DFT results

## elpasolite (AlF6K2Na), point defect Ag_Na, 1 in 4
HSE06@PBE results
computed largest gap near EF: 6.024 eV
computed energy separation between the highest filled and lowest empty states: 6.024 eV

## cadmium sulfide (CdS) (P63mc), point defect Cl_S (site 2 of 4), 1 in 24
DFT-r2SCAN results
remark: doubtful
computed largest gap near EF: 1.230 eV
measured: undoped CdS (sphalerite, F-43m): band gap = 2.42 eV (298 K)

## stishovite (SiO2) (P42/mnm), Pd substituting for Si, 1 in 8
DFT-HSE06 results
remark: doubtful
computed largest gap near EF: 3.069 eV
measured: undoped SiO2 (P42/mnm): optical gap = 8.75 eV (single crystal, 290 K, optical absorption threshold)

## ordered Ga0.2Al0.8As (R3m), point defect Ge_As (site 2 of 5), 1 in 15
DFT-r2SCAN results
computed largest gap near EF: 1.380 eV
computed energy separation between the highest filled and lowest empty states: 0.000 eV

## HfSiO4 (Cmmm)
HSE06@PBE results
computed largest gap near EF: 3.776 eV
computed energy separation between the highest filled and lowest empty states: 3.776 eV
measured: HfSiO4 (amorphous): band gap = 6.0 eV

## titanium oxide (TiO2) (Pnma), point defect V_O^{×} (3-fold site), 24-atom cell
HSEsol results
computed largest gap near EF: 3.134 eV
computed energy separation between the highest filled and lowest empty states: 1.136 eV
measured: undoped TiO2 (phase not stated): band gap = 3.0 eV (bulk)

## ordered InSe0.75S0.25 (P3m1), point defect S_Se^{×} (site 2 of 3), 32-atom cell
PBEsol+D3(BJ) results
computed largest gap near EF: 0.341 eV
computed energy separation between the highest filled and lowest empty states: 0.341 eV

## tin bismuth telluride (SnBi2Te4), point defect I_Te (6-fold site) in a sheet, 25% I
DFT-PBE results
computed largest gap near EF: 0.755 eV
computed energy separation between the highest filled and lowest empty states: 0.000 eV

## LiNa2O4Sb (P-6m2), point defect Zn_Li, under -1% of biaxial strain in the (0001) plane (on the ordered crystal's own axes), 1 in 4
PBE+D3 results
computed largest gap near EF: 0.305 eV
computed energy separation between the highest filled and lowest empty states: 0.000 eV

## BiSb3Se3Te3, point defect V_Se^{×} (next to 2 Bi and 4 Sb) in a sheet, 20-atom cell
DFT-HSE06 results
computed largest gap near EF: 0.526 eV
computed energy separation between the highest filled and lowest empty states: 0.526 eV

## lithium titanium oxide (Li4TiO4) (Cmcm)
RPBE results
computed largest gap near EF: 4.677 eV
computed energy separation between the highest filled and lowest empty states: 4.677 eV

## Sr3Ca2O5 (C2/m), neutral O vacancy (next to 1 Ca and 5 Sr), 30-atom cell
DFT (LDA) results
computed largest gap near EF: 2.828 eV
computed energy separation between the highest filled and lowest empty states: 0.000 eV

## BaSrTi2O6 (Amm2), P substituting for O (site 3 of 3), 16.7% P
PW91 results
computed largest gap near EF: 1.024 eV
computed energy separation between the highest filled and lowest empty states: 0.000 eV
measured: Ba0.5Sr0.5TiO3 (alloy, Pm-3m): optical gap = 3.2 eV (film, spin-coated at 8000 rpm on Si(100), annealed 850 C, reflectance Tauc plot)

## Bi2OSe2, sheet
DFT-PBE results
computed largest gap near EF: 1.075 eV
computed energy separation between the highest filled and lowest empty states: 1.075 eV

## hafnium oxide (HfO2) (P42/nmc), point defect F_O, under +0.5% of biaxial strain in the (001) plane, 25% F
DFT (LDA) results
computed largest gap near EF: 3.304 eV
computed energy separation between the highest filled and lowest empty states: 0.000 eV
measured: undoped HfO2 (phase not stated): band gap = 5.55 eV

## α-B (R-3m), point defect V_B^{×} (6-fold site), 48-atom cell
DFT-PBE results
computed largest gap near EF: 0.478 eV
computed energy separation between the highest filled and lowest empty states: 0.000 eV
measured: undoped B (phase not stated): band gap = 1.5 eV (300 K)

## monoclinic AlGaO3
HSE06@PBE results
computed largest gap near EF: 5.184 eV
computed energy separation between the highest filled and lowest empty states: 5.184 eV
measured: AlGaO3 (alloy, R-3c): band gap = 6.45 eV (film, XPS energy-loss onset)

## ordered Sn0.125Si0.375Ge0.5 (Pmm2)
PBE0 results
computed largest gap near EF: 1.396 eV
computed energy separation between the highest filled and lowest empty states: 1.396 eV

## NNa3O3 (I4cm), point defect F_O (2-fold site), 8.33% F
DFT-PBEsol results
computed largest gap near EF: 0.615 eV
computed energy separation between the highest filled and lowest empty states: 0.615 eV

## HfZrO3S (Pmm2), neutral S vacancy, 24-atom cell
DFT-HSE06 results
computed largest gap near EF: 1.857 eV
computed energy separation between the highest filled and lowest empty states: 1.677 eV

## SrCaO2 (R-3m)
DFT (LDA) results
computed largest gap near EF: 3.140 eV
computed energy separation between the highest filled and lowest empty states: 3.140 eV

## Li2O6SbTa (R3), point defect Ti_Ta, 1 in 4
DFT-PBEsol results
computed largest gap near EF: 2.957 eV
computed energy separation between the highest filled and lowest empty states: 0.000 eV

## ordered Hf0.5Zr0.5O2 (Cmmm), point defect Ga_Zr, 25% Ga
DFT-r2SCAN results
computed largest gap near EF: 3.929 eV
computed energy separation between the highest filled and lowest empty states: 0.000 eV

## K2PtCl4 (P4/mmm), neutral Cl vacancy, 28-atom cell
DFT-r2SCAN results
computed largest gap near EF: 1.411 eV
computed energy separation between the highest filled and lowest empty states: 1.411 eV